Simulation summary

Within rVV10, C4Te6 (P21/c) (remark: without LO-TO splitting) is found to have a maximum zone-center phonon frequency (no LO-TO splitting) of 1379 cm-1. Pb2 Sr1 Te3 (P-3m1) was studied in GGA-PBEsol (remark: without LO-TO splitting), where its maximum zone-center phonon frequency (no LO-TO splitting) equals 136 cm-1. Within PET-MAD-S 1.6 (machine-learned potential), Ca4 Cd1 Pb2 (R-3m) (remark: without LO-TO splitting) is found to have a maximum zone-center phonon frequency (no LO-TO splitting) of 172 cm-1. Ni5 Sc4 Y1 (P4/mmm) was studied in MACE-MPA-0 (machine-learned potential) (remark: without LO-TO splitting), where its maximum zone-center phonon frequency (no LO-TO splitting) equals 230 cm-1. Within GGA-PBEsol, Ag2 B1 Pd6 (Fm-3m) (remark: without LO-TO splitting) is found to have a maximum zone-center phonon frequency (no LO-TO splitting) of 561 cm-1. Mo2 Ni1 Pd1 Si2 (F-43m) was studied in PET-OMat-S (machine-learned potential) (remark: without LO-TO splitting), where its maximum zone-center phonon frequency (no LO-TO splitting) equals 329 cm-1. Within GGA-PBEsol, As1 S3 Tl3 (R3m) (biaxially strained by +1.6% in the (0001) plane) (remark: without LO-TO splitting) is found to have a maximum zone-center phonon frequency (no LO-TO splitting) of 342 cm-1. In experiments on unstrained As1 S3 Tl3 (R3m), the highest zone-centre phonon is 357 cm⁻¹ (powder, 77 K, infrared absorption). Within GGA-PBEsol, ordered BiSb2O4Br0.5Cl0.5 (I4/mmm) (remark: without LO-TO splitting) is found to have a maximum zone-center phonon frequency (no LO-TO splitting) of 514 cm-1. In1 Pd3 Sc4 (R-3m) was studied in GGA-PBEsol (remark: without LO-TO splitting), where its maximum zone-center phonon frequency (no LO-TO splitting) equals 235 cm-1. Within MACE-MPA-0 (machine-learned potential), Mo4 Nb2 Ta3 (P-3m1) (remark: without LO-TO splitting) is found to have a maximum zone-center phonon frequency (no LO-TO splitting) of 217 cm-1. Within BEEF-vdW, As2 In3 Li1 S2 (P-4m2) (remark: doubtful: the result may have an error that comes from the set-up or the analysis; without LO-TO splitting) is found to have a maximum zone-center phonon frequency (no LO-TO splitting) of 382 cm-1. Within GGA-PBEsol, Cd3Zn2Te5 (I-4m2) (remark: without LO-TO splitting) is found to have a maximum zone-center phonon frequency (no LO-TO splitting) of 184 cm-1. Within rVV10, Fe1 Mn2 Nb1 (P4/mmm) (remark: without LO-TO splitting) is found to have a maximum zone-center phonon frequency (no LO-TO splitting) of 254 cm-1. Within PET-MAD-S 1.6 (machine-learned potential), Li2CuBiS4 (Pc) (remark: without LO-TO splitting) is found to have a maximum zone-center phonon frequency (no LO-TO splitting) of 367 cm-1. Within GGA-PBEsol, TaWN2 (P-6m2) (remark: without LO-TO splitting) is found to have a maximum zone-center phonon frequency (no LO-TO splitting) of 562 cm-1. Cs2 O7 U2 (C2/m) (biaxially strained by +2.25% in the (001) plane) was studied in r²SCAN (remark: without LO-TO splitting), where its maximum zone-center phonon frequency (no LO-TO splitting) equals 790 cm-1. Au5 Ca1 Si2 (Immm) was studied in PET-MAD-S 1.6 (machine-learned potential) (remark: without LO-TO splitting), where its maximum zone-center phonon frequency (no LO-TO splitting) equals 361 cm-1. Within MACE-MPA-0 (machine-learned potential), In5PAs4 (Imm2) (remark: without LO-TO splitting) is found to have a maximum zone-center phonon frequency (no LO-TO splitting) of 303 cm-1. Within GGA-PBEsol, TiFe5 (F-43m) (remark: without LO-TO splitting) is found to have a maximum zone-center phonon frequency (no LO-TO splitting) of 455 cm-1. RuCo4Ga3 (P4/mmm) was studied in PET-OMat-S (machine-learned potential) (remark: without LO-TO splitting), where its maximum zone-center phonon frequency (no LO-TO splitting) equals 248 cm-1. Within PET-OMAD-S+D3(BJ) (machine-learned potential), Hf3 S5 Te1 (P31m) (remark: without LO-TO splitting) is found to have a maximum zone-center phonon frequency (no LO-TO splitting) of 319 cm-1. Within LDA, MgZrRhIn (F-43m) (remark: without LO-TO splitting) is found to have a maximum zone-center phonon frequency (no LO-TO splitting) of 304 cm-1. Within GGA-PBEsol, ordered Rb0.5Cs2.5As (P3m1) (remark: without LO-TO splitting) is found to have a maximum zone-center phonon frequency (no LO-TO splitting) of 93 cm-1. Rh4PtSi2 (R-3m) was studied in MACE-MPA-0 (machine-learned potential) (remark: without LO-TO splitting), where its maximum zone-center phonon frequency (no LO-TO splitting) equals 312 cm-1. Within GGA-PBEsol, Mn1 Pt2 Sc1 (P4/mmm) (remark: without LO-TO splitting) is found to have a maximum zone-center phonon frequency (no LO-TO splitting) of 266 cm-1. O7 P2 Si1 (P63/m) ((0001) biaxial strain, ε_∥ = +2%, ε_⊥ = 0) was studied in GGA-PBEsol (remark: without LO-TO splitting), where its maximum zone-center phonon frequency (no LO-TO splitting) equals 1238 cm-1. In the lab, unstrained O7 P2 Si1 (cubic, Pa-3) shows a highest zone-centre phonon of 1234 cm⁻¹ (polycrystal, Ag mode, Raman spectroscopy). Hf1 O7 Sr3 Zr1 (I4mm) was studied in MACE-MPA-0+D3(BJ) (machine-learned potential) (remark: without LO-TO splitting), where its maximum zone-center phonon frequency (no LO-TO splitting) equals 743 cm-1. Ga1 P1 Si1 Sr2 (P21/m) was studied in PET-OMat-S (machine-learned potential) (remark: without LO-TO splitting), where its maximum zone-center phonon frequency (no LO-TO splitting) equals 348 cm-1. O4 Si1 Ti1 (Pmmm) (biaxially strained by -2% in the (001) plane) was studied in GGA-PBEsol (remark: without LO-TO splitting), where its maximum zone-center phonon frequency (no LO-TO splitting) equals 924 cm-1. Al4 Cu3 Ru1 (P4/mmm) was studied in MACE-MPA-0 (machine-learned potential) (remark: without LO-TO splitting), where its maximum zone-center phonon frequency (no LO-TO splitting) equals 347 cm-1. Within SevenNet-0 (machine-learned potential), Al2 O6 Sr3 (I4/mmm) (remark: without LO-TO splitting) is found to have a maximum zone-center phonon frequency (no LO-TO splitting) of 703 cm-1. C1 Ta6 (P-31m) was studied in HSE06 (remark: without LO-TO splitting), where its maximum zone-center phonon frequency (no LO-TO splitting) equals 739 cm-1.